DFT results

rev-vdW-DF2 run on TiPtS2Se2 in P-3m1 finished: average volume per atom = 21 Å^3/atom
r2SCAN run on Sc3S in Cmcm, orthorhombic, +3% uniaxial strain along [010] finished: average volume per atom = 20 Å^3/atom
r2SCAN run on Bi2GeO5 in Cmc2_1, orthorhombic finished: average volume per atom = 15 Å^3/atom; vs experiment: volume 14.46 Å³/atom (diffraction)
r²SCAN+D3(BJ) run on p-chloranil (C6Cl4O2) finished: average volume per atom = 17 Å^3/atom; vs experiment: volume 17.01 Å³/atom (100 K, diffraction)
HSE06+D3 run on CCl2F2 in Fdd2, orthorhombic, at 3 GPa finished: average volume per atom = 17 Å^3/atom
PBEsol run on CuGaSeS in P-4 finished: average volume per atom = 20 Å^3/atom
r²SCAN+D3(BJ) run on Cr2S3Se in P3m1, +1% biaxial strain in the (0001) plane finished: average volume per atom = 17 Å^3/atom
r2SCAN run on Sn4GeTe5 in I4/mmm, tetragonal finished: average volume per atom = 31 Å^3/atom
r2SCAN run on Ge4SnS3Se2 in I4/mmm, tetragonal, at 1 GPa finished: average volume per atom = 22 Å^3/atom
PBEsol run on W5Ta in P4/mmm, +1% biaxial strain in the (001) plane finished: average volume per atom = 16 Å^3/atom
r²SCAN-L run on AmO2 in P4_2/mnm, tetragonal finished: average volume per atom = 15 Å^3/atom; vs experiment: AmO2 (Fm-3m): volume 12.95 Å³/atom (diffraction)
PBEsol run on HfRuGe in P-62m, hexagonal finished: average volume per atom = 16 Å^3/atom
rVV10 run on C2H6IAs in Pbca finished: average volume per atom = 14 Å^3/atom
PBEsol run on MoRhNiAg in P4mm, tetragonal finished: average volume per atom = 14 Å^3/atom
PET-MAD-S 1.6 (machine-learned potential) run on AgCd5 in I4/mcm finished: average volume per atom = 22 Å^3/atom
PBEsol run on Hf3TiP4 in P-6m2, hexagonal, P-6m2 order with 0% unlike pairs finished: average volume per atom = 17 Å^3/atom
BLYP run on NaScAs2O7 in C2, monoclinic, +1% biaxial strain in the (001) plane finished: average volume per atom = 14 Å^3/atom
PBEsol run on TiMnO3 in R3c, rhombohedral, at 10 GPa finished: average volume per atom = 10 Å^3/atom; vs experiment: TiMnO3 (R-3) at ambient pressure: volume 10.89 Å³/atom (diffraction)
WC run on LiCaLuF6 in P3, trigonal finished: average volume per atom = 11 Å^3/atom
r2SCAN run on Ga2Mg5Bi in I4/mmm, tetragonal, +0.8% biaxial strain in the (001) plane finished: average volume per atom = 22 Å^3/atom
AM05 run on Hg5Se4Te in R3m, rhombohedral, -3% biaxial strain in the (0001) plane finished: average volume per atom = 30 Å^3/atom
WC run on SrY2S4 in P2/m, monoclinic finished: average volume per atom = 26 Å^3/atom
PBEsol run on Mn2FeCoC4 in I-4, tetragonal finished: average volume per atom = 9 Å^3/atom
r2SCAN run on LiAuH2 in R-3m, rhombohedral finished: average volume per atom = 11 Å^3/atom
HSE06 run on KRb3Li4Te4 in P-1, triclinic finished: average volume per atom = 32 Å^3/atom
PBEsol run on Mn2SiGe in P2_1, monoclinic finished: average volume per atom = 12 Å^3/atom
MS1 run on Hf2ZrVN4 in Pmmm, orthorhombic finished: average volume per atom = 11 Å^3/atom
PBEsol run on AgScTe2 in I-42d, tetragonal finished: average volume per atom = 33 Å^3/atom
PBEsol run on Fe3Se4 in P6_3/m, hexagonal finished: average volume per atom = 17 Å^3/atom; vs experiment: Fe3Se4 (C2/m): volume 17.70 Å³/atom (diffraction)
PBEsol run on Ag2CdZn3Ga2S8 in P1, at 6 GPa finished: average volume per atom = 19 Å^3/atom
HSE06 run on RbYbBr3 in Pm-3m, cubic finished: average volume per atom = 36 Å^3/atom
HSE06 run on Pt2Pd3Si4 in P3m1, trigonal, at 5 GPa finished: average volume per atom = 15 Å^3/atom